* InAu$_{2}$La$_{2}$ (P4/mbm, no. 127): r2SCAN meta-GGA V/N 27 Å³/atom
* C$_{3}$H$_{3}$O$_{3}$F$_{4}$ (C2/c, no. 15): r2SCAN+rVV10 V/N 10 Å³/atom [lab value: volume = 11.06 Å³/atom (293 K, diffraction)]
* BaSr2Ge4 (Immm): r2SCAN meta-GGA V/N 28 Å³/atom
* Li4MnTi3S8 (R-3m): r2SCAN meta-GGA V/N 16 Å³/atom
* FeNa$_{6}$F$_{8}$ (Immm, no. 71): r2SCAN+U V/N 13 Å³/atom
* PtV$_{2}$Ti (Ama2, no. 40): r2SCAN meta-GGA V/N 14 Å³/atom
* AlNiLa$_{3}$S$_{7}$ (P6$_{3}$, no. 173): r2SCAN meta-GGA V/N 23 Å³/atom
* Cu$_{6}$Pt$_{5}$ (P1, no. 1): r2SCAN meta-GGA V/N 13 Å³/atom
* MgRhPdCu (F-43m): r2SCAN meta-GGA V/N 14 Å³/atom
* VSe$_{2}$ (P6$_{3}$/mmc, no. 194): r2SCAN+rVV10 V/N 21 Å³/atom
* ZnIrRhV (F$\bar{4}$3m, no. 216): r2SCAN meta-GGA V/N 14 Å³/atom
* PuLiCsBr$_{6}$ (P$\bar{3}$1c, no. 163): r2SCAN+U V/N 40 Å³/atom
* CaYSi4 (I-4m2): r2SCAN meta-GGA V/N 20 Å³/atom
* Al$_{2}$MgSe$_{4}$ (I$\bar{4}$2m, no. 121): r2SCAN+rVV10 V/N 25 Å³/atom
* GdPt2InSi (P4/nmm): r2SCAN meta-GGA V/N 19 Å³/atom
* MnZnN (R3m, no. 160): r2SCAN meta-GGA V/N 12 Å³/atom
* NiSrSi (P2$_{1}$3, no. 198): r2SCAN meta-GGA V/N 21 Å³/atom
* Pd$_{3}$Sr$_{2}$Ge$_{5}$ (Ibam, no. 72): r2SCAN meta-GGA V/N 20 Å³/atom
* Al$_{9}$Pt$_{2}$Mg (I4$_{1}$/amd, no. 141): r2SCAN meta-GGA V/N 17 Å³/atom
* Nb6Mo5Rh (Immm): r2SCAN meta-GGA V/N 17 Å³/atom
* Ni2IrInB (P4/mmm): r2SCAN meta-GGA V/N 13 Å³/atom
* Bi$_{3}$Ba$_{8}$PBr$_{4}$ (R$\bar{3}$m, no. 166): r2SCAN+rVV10 V/N 41 Å³/atom
* Sr3AuSn3Bi2 (P-62m): r2SCAN+rVV10 V/N 30 Å³/atom
* SnSbSe3 (P21/m): r2SCAN+rVV10 V/N 27 Å³/atom
* Ti$_{2}$Zr$_{6}$Hf (P6/mmm, no. 191): r2SCAN meta-GGA V/N 21 Å³/atom
* W7O17(PO4)2 (P21/c): r2SCAN+U V/N 14 Å³/atom
* Ac$_{2}$Tl$_{3}$SbTe$_{6}$ (C2/m, no. 12): r2SCAN+rVV10 V/N 38 Å³/atom
* MoV$_{2}$RbO$_{8}$ (P$\bar{1}$, no. 2): r2SCAN+U V/N 17 Å³/atom
* Ga$_{2}$Ni$_{4}$Y$_{3}$ (C2/m, no. 12): r2SCAN meta-GGA V/N 18 Å³/atom
* Au$_{7}$Cu$_{5}$Ba (Imm2, no. 44): r2SCAN meta-GGA V/N 17 Å³/atom
* GaAu$_{2}$Ba$_{2}$ (C2/m, no. 12): r2SCAN meta-GGA V/N 31 Å³/atom
* NiCoFeV (Pmmm, no. 47): r2SCAN meta-GGA V/N 11 Å³/atom